Calculated properties

r2SCAN predicts that ScCuHfS4 [Imma, orthorhombic] has a cell parameter a of 7.341 angstrom, a lattice constant b of 7.343 angstrom, a unit cell dimension c of 10.40 angstrom, a calculated density of 4.919 g/cm^3 and an average nearest-neighbor distance of 2.377 angstrom.
r2SCAN gives Mn3Ir [Pm-3m] a cell parameter a of 3.912 angstrom, a calculated density of 9.903 g/cm^3 and an average nearest-neighbor distance of 2.766 angstrom. Experiment gives it a = 3.794 Å (γ', ordered Cu3Au type) and a density of 11070 kg/m³, or 11.07 g/cm³ (L12 (AuCu3 type)).
r2SCAN gives Ti2Ru3Al [P4/mmm, tetragonal] a cell parameter a of 3.046 angstrom, a unit cell dimension c of 9.078 angstrom, a calculated density of 8.399 g/cm^3 and an average nearest-neighbor distance of 2.622 angstrom.
r2SCAN predicts that Y2Ga [I4/mcm, tetragonal] has a cell parameter a of 7.140 angstrom, a unit cell dimension c of 6.402 angstrom, a calculated density of 5.038 g/cm^3 and an average nearest-neighbor distance of 3.086 angstrom.
r2SCAN+D3(BJ) gives Hf2TaVS4Se4 [C2/m, monoclinic] a cell parameter a of 12.04 angstrom, a lattice constant b of 7.164 angstrom, a unit cell dimension c of 8.586 angstrom, a calculated density of 6.416 g/cm^3, an average nearest-neighbor distance of 2.507 angstrom and a ∠(a, c) of the conventional cell of 133.8 degrees.
PBEsol predicts that ScGaAlN3 [Imm2, orthorhombic] (ε_[010] = +0.75%, uniaxial) has a cell parameter a of 2.995 angstrom, a lattice constant b of 4.374 angstrom, a unit cell dimension c of 8.934 angstrom, a calculated density of 5.211 g/cm^3, an average nearest-neighbor distance of 2.066 angstrom and a shortest bond length from N to its first coordination sphere of 2.028 angstrom.
r2SCAN predicts that CaMg5P4 [P-3m1, trigonal] (biaxial ε_∥ = +1.6%, (0001) plane) has a cell parameter a of 4.254 angstrom, a unit cell dimension c of 13.37 angstrom, a calculated density of 2.262 g/cm^3, an average nearest-neighbor distance of 2.647 angstrom, a shortest bond length from Ca to its first coordination sphere of 3.021 angstrom and a longest center-to-vertex distance in the Ca coordination polyhedron of 3.021 angstrom.
r2SCAN predicts that scheelite LuNbO4 (biaxial ε_∥ = +1%, (001) plane) has a cell parameter a of 5.186 angstrom, a unit cell dimension c of 10.75 angstrom, a calculated density of 7.626 g/cm^3, an average nearest-neighbor distance of 1.952 angstrom, a shortest bond length from Lu to its first coordination sphere of 2.313 angstrom and a longest center-to-vertex distance in the Lu coordination polyhedron of 2.337 angstrom.
r2SCAN predicts that Nb3Co2Cu [P-3m1, trigonal] has a cell parameter a of 4.292 angstrom, a unit cell dimension c of 5.341 angstrom, a calculated density of 8.965 g/cm^3, an average nearest-neighbor distance of 2.551 angstrom, a shortest bond length from Cu to its first coordination sphere of 2.671 angstrom and a longest center-to-vertex distance in the Cu coordination polyhedron of 2.878 angstrom.
r2SCAN gives ZrRuIrAl [Imm2, orthorhombic] a cell parameter a of 4.442 angstrom, a lattice constant b of 4.443 angstrom, a unit cell dimension c of 6.282 angstrom, a calculated density of 11.02 g/cm^3, an average nearest-neighbor distance of 2.720 angstrom and a mean bond length at the Al site for 8-fold coordination of 2.720 angstrom.
r2SCAN predicts that BaLaCuO4 [I4mm] (+1% biaxial strain in the (001) plane) has a cell parameter a of 3.949 angstrom, a unit cell dimension c of 12.68 angstrom, a calculated density of 6.784 g/cm^3, an average nearest-neighbor distance of 2.153 angstrom, a shortest bond length from Cu to its first coordination sphere of 1.977 angstrom and an out-of-plane strain normal to (001) of -1.234 %.
r2SCAN gives Na3Ag3Sb2 [R-3m, rhombohedral] a cell parameter a of 5.704 angstrom, a unit cell dimension c of 22.01 angstrom, a calculated density of 5.110 g/cm^3 and an average nearest-neighbor distance of 2.965 angstrom.
r2SCAN gives B2PSb [R3m] (+3% biaxial strain in the (0001) plane) a cell parameter a of 3.573 angstrom, a unit cell dimension c of 16.96 angstrom, a calculated density of 4.630 g/cm^3, an average nearest-neighbor distance of 2.061 angstrom, a shortest bond length from P to its first coordination sphere of 1.937 angstrom and a longest center-to-vertex distance in the P coordination polyhedron of 2.150 angstrom.
r2SCAN gives TiNiCoAl [F-43m, cubic] (at 8 GPa) a cell parameter a of 5.738 angstrom, a calculated density of 6.769 g/cm^3, an average nearest-neighbor distance of 2.484 angstrom and an average Co-site bond length (8 nearest neighbors) of 2.484 angstrom.
r2SCAN gives Rh2In3 [P-3m1] (-0.8% uniaxial strain along [0001]) a cell parameter a of 4.498 angstrom, a unit cell dimension c of 5.450 angstrom, a calculated density of 9.569 g/cm^3, an average nearest-neighbor distance of 2.712 angstrom, a shortest bond length from In to its first coordination sphere of 2.710 angstrom and a longest center-to-vertex distance in the In coordination polyhedron of 3.231 angstrom.
PBEsol gives Ag2CdSiSe2Te2 [C2, monoclinic] a cell parameter a of 13.42 angstrom, a lattice constant b of 6.041 angstrom, a unit cell dimension c of 6.014 angstrom, a calculated density of 5.797 g/cm^3, an average nearest-neighbor distance of 2.483 angstrom and a ∠(a, c) of the conventional cell of 115.3 degrees.
r2SCAN+D3(BJ) predicts that InS [R3m, rhombohedral] (biaxial ε_∥ = -2.4%, (0001) plane) has a cell parameter a of 3.777 angstrom, a unit cell dimension c of 24.82 angstrom, a calculated density of 4.772 g/cm^3, an average nearest-neighbor distance of 2.499 angstrom, a shortest bond length from S to its first coordination sphere of 2.499 angstrom and a longest center-to-vertex distance in the S coordination polyhedron of 2.499 angstrom. When unstrained InS (Pnnm) is measured, the density is 5.18 g/cm³.
r2SCAN+D3(BJ) predicts that I8BrCl3 [P1, triclinic] (biaxial ε_∥ = -1.5%, (100) plane) has a cell parameter a of 7.302 angstrom, a lattice constant b of 7.193 angstrom, a unit cell dimension c of 9.443 angstrom, a calculated density of 4.185 g/cm^3, an average nearest-neighbor distance of 2.660 angstrom and a shortest bond length from I to its first coordination sphere of 2.404 angstrom.
r2SCAN gives ZrCoZnIn [F-43m, cubic] a cell parameter a of 6.367 angstrom, a calculated density of 8.501 g/cm^3, an average nearest-neighbor distance of 2.757 angstrom and a mean bond length at the Zr site for 8-fold coordination of 2.757 angstrom.
r2SCAN gives W3VCN [Imm2] (+1.5% biaxial strain in the (010) plane) a cell parameter a of 4.279 angstrom, a lattice constant b of 4.226 angstrom, a unit cell dimension c of 7.986 angstrom, a calculated density of 14.46 g/cm^3, an average nearest-neighbor distance of 2.090 angstrom and a shortest bond length from C to its first coordination sphere of 2.102 angstrom.
r2SCAN predicts that CsMg4SbBi2 [P4/mmm, tetragonal] has a cell parameter a of 4.786 angstrom, a unit cell dimension c of 11.60 angstrom, a calculated density of 4.810 g/cm^3 and an average nearest-neighbor distance of 3.058 angstrom.
r2SCAN+rVV10 gives HfNbPtS6 [P3m1, trigonal] a cell parameter a of 3.520 angstrom, a unit cell dimension c of 17.06 angstrom, a calculated density of 5.978 g/cm^3 and an average nearest-neighbor distance of 2.469 angstrom.
r2SCAN gives Nb2Mo4IrAl [Pm, monoclinic] a cell parameter a of 5.008 angstrom, a lattice constant b of 5.018 angstrom, a unit cell dimension c of 5.052 angstrom, a calculated density of 10.32 g/cm^3, an average nearest-neighbor distance of 2.577 angstrom and a ∠(a, c) of the conventional cell of 90.34 degrees.
PBEsol gives BaNiO3 [P63mc, hexagonal] a cell parameter a of 5.587 angstrom, a unit cell dimension c of 4.792 angstrom, a calculated density of 6.256 g/cm^3 and an average nearest-neighbor distance of 2.054 angstrom. As measured, it has a = 5.631, c = 4.808 Å (diffraction).
r2SCAN gives HfTaIn4 [P4/mmm, tetragonal] (biaxial ε_∥ = +2%, (001) plane) a cell parameter a of 4.365 angstrom, a unit cell dimension c of 7.230 angstrom, a calculated density of 9.871 g/cm^3, an average nearest-neighbor distance of 2.934 angstrom, a shortest bond length from Ta to its first coordination sphere of 3.086 angstrom and a longest center-to-vertex distance in the Ta coordination polyhedron of 3.089 angstrom.
r2SCAN gives ScAgGa [Cmcm] a cell parameter a of 4.460 angstrom, a lattice constant b of 7.718 angstrom, a unit cell dimension c of 6.421 angstrom, a calculated density of 6.689 g/cm^3, an average nearest-neighbor distance of 2.725 angstrom and a mean bond length at the Sc site for 14-fold coordination of 3.059 angstrom.
r2SCAN predicts that Co2AlSi2 [P-3m1, trigonal] has a cell parameter a of 3.894 angstrom, a unit cell dimension c of 4.583 angstrom, a calculated density of 5.547 g/cm^3 and an average nearest-neighbor distance of 2.270 angstrom.
rev-vdW-DF2 predicts that AlBN2 [Cm, monoclinic] has a cell parameter a of 11.34 angstrom, a lattice constant b of 2.675 angstrom, a unit cell dimension c of 4.910 angstrom, a calculated density of 3.114 g/cm^3, an average nearest-neighbor distance of 1.592 angstrom and a ∠(a, c) of the conventional cell of 109.5 degrees.
r2SCAN predicts that Ti2RuRh [Fm-3m, cubic] has a cell parameter a of 6.150 angstrom, a calculated density of 8.557 g/cm^3 and an average nearest-neighbor distance of 2.663 angstrom.
PBEsol predicts that AuAsTe4 [C2/m, monoclinic] (ε_[100] = +1.5%, uniaxial) has a cell parameter a of 12.79 angstrom, a lattice constant b of 4.163 angstrom, a unit cell dimension c of 7.131 angstrom, a calculated density of 8.278 g/cm^3, an average nearest-neighbor distance of 2.831 angstrom and a shortest bond length from Au to its first coordination sphere of 2.807 angstrom.
r2SCAN gives MgZn4Se5 [I-4m2, tetragonal] a cell parameter a of 4.041 angstrom, a unit cell dimension c of 28.68 angstrom, a calculated density of 4.827 g/cm^3, an average nearest-neighbor distance of 2.469 angstrom, a shortest bond length from Mg to its first coordination sphere of 2.552 angstrom and a longest center-to-vertex distance in the Mg coordination polyhedron of 2.552 angstrom.
r2SCAN gives Pb4SSe2Te [P2/m] (-0.8% biaxial strain in the (001) plane) a cell parameter a of 7.560 angstrom, a lattice constant b of 4.366 angstrom, a unit cell dimension c of 7.674 angstrom, a calculated density of 7.958 g/cm^3, an average nearest-neighbor distance of 3.072 angstrom and a shortest bond length from S to its first coordination sphere of 3.064 angstrom.